{"formula": "rhombohedral CdGa4Bi4O", "sg": "R3m, No. 160", "xc": "GGA-PBEsol", "formation energy [eV atom⁻¹]": -0.10}
{"formula": "tetragonal ordered GaAs0.5Sb0.5", "sg": "P-4m2, No. 115", "case": "+0.75% biaxial strain parallel to (001)", "xc": "r²SCAN", "remark": "without LO-TO splitting", "top zone-centre optical mode [cm⁻¹]": 253}
{"formula": "cubic HfAuGa", "sg": "F-43m, No. 216", "case": "+1% biaxial strain parallel to (001)", "xc": "PBEsol0", "calculated band gap [eV]": 1.39}
{"formula": "rhombohedral KMg4As3", "sg": "R-3m, No. 166", "case": "in the unit cell of KMg4Sb3", "xc": "GGA-PBEsol", "remark": "without LO-TO splitting", "top zone-centre optical mode [cm⁻¹]": 318}
{"formula": "tetragonal TaNb2Mo3", "sg": "P4/mmm, No. 123", "xc": "r²SCAN", "formation energy [eV atom⁻¹]": -0.16}
{"formula": "cubic NaSrBi", "sg": "F-43m, No. 216", "xc": "PBEsol+D3", "volume [Å3/atom]": 37.0}
{"formula": "tetragonal BaAg2Si2", "sg": "I4/mmm, No. 139", "xc": "WC", "formation energy [eV atom⁻¹]": -0.36}
{"formula": "tetragonal CaF2 (calcium fluoride)", "sg": "P42/mnm, No. 136", "xc": "PET-OMat-S (machine-learned potential)", "volume [Å3/atom]": 16.5, "lab value": "CaF2 (Fm-3m): volume 13.58 Å³/atom (diffraction)"}
{"formula": "MgY2", "sg": "P4/mmm", "xc": "SOGGA", "density of electronic states g(E) within roughly 0.4 eV on either side of the Fermi level [states/eV per atom]": 1.259}
{"formula": "trigonal ZnSiN2 (zinc silicon nitride)", "sg": "P3m1, No. 156", "case": "under uniaxial strain of +1.5% in the [11-20] direction", "xc": "GGA-PBEsol", "remark": "without LO-TO splitting", "top zone-centre optical mode [cm⁻¹]": 999}
{"formula": "tetragonal CaAg2GaS4", "sg": "I-42m, No. 121", "xc": "r²SCAN", "volume [Å3/atom]": 20.9}
{"formula": "tetragonal Zn4RhNi", "sg": "I4/mmm, No. 139", "xc": "GGA-PBEsol", "volume [Å3/atom]": 15.5}
{"formula": "hexagonal HfTiCSb", "sg": "P63mc, No. 186", "xc": "HSE", "frequency of the lowest Γ-point optical mode (negative values denote imaginary frequencies) [cm⁻¹]": 69.33}
{"formula": "orthorhombic Ti3In5", "sg": "Pmmm, No. 47", "xc": "r²SCAN", "frequency of the lowest Γ-point optical mode (negative values denote imaginary frequencies) [cm⁻¹]": 78.76}
{"formula": "lonsdaleite germanium", "xc": "Tersoff (force field)", "frequency of the lowest Γ-point optical mode (negative values denote imaginary frequencies) [cm⁻¹]": 110.9}
{"formula": "orthorhombic Sr2ZnSi", "sg": "Amm2, No. 38", "xc": "GGA-PBEsol", "formation energy [eV atom⁻¹]": -0.32}
{"formula": "tetragonal CaCdGe", "sg": "P4/nmm, No. 129", "xc": "HSE", "remark": "without LO-TO splitting", "top zone-centre optical mode [cm⁻¹]": 185}
{"formula": "Cs2Ca2SbAs", "sg": "P4mm", "xc": "optPBE-vdW", "volume [Å3/atom]": 40.6}
{"formula": "trigonal CsScBiH", "sg": "P3m1, No. 156", "xc": "GGA-PBEsol", "remark": "doubtful", "conduction-band effective mass [m₀]": 3.51}
{"formula": "tetragonal Ba3Ca2Bi2O2", "sg": "P-4m2, No. 115", "case": "in the unit cell of Sr3Ca2Bi2O2", "xc": "r²SCAN", "remark": "without LO-TO splitting", "top zone-centre optical mode [cm⁻¹]": 388}
{"formula": "ScAuC2", "sg": "Amm2", "case": "on the lattice of ScNiC2", "xc": "r²SCAN", "density of electronic states g(E) within roughly 0.2 eV on either side of the Fermi level [states/eV per atom]": 0.224, "⟨v_F⟩ [10⁵ m/s]": 4.576, "Drude plasma energy ħω_p averaged over directions [eV]": 3.629, "product of resistivity and electron mean free path, averaged over directions [10⁻¹⁶ Ω m²]": 19.97}
{"formula": "triclinic CaMg3As2N6", "sg": "P1, No. 1", "xc": "AFQMC", "cohesive energy per atom [eV atom⁻¹]": 4.167}
{"formula": "rhombohedral LuZnPO", "sg": "R-3m, No. 166", "xc": "r2SCAN0", "calculated direct band gap [eV]": 2.648}
{"formula": "cubic YPd2Ga", "sg": "Fm-3m, No. 225", "xc": "HISS", "volume [Å3/atom]": 17.9}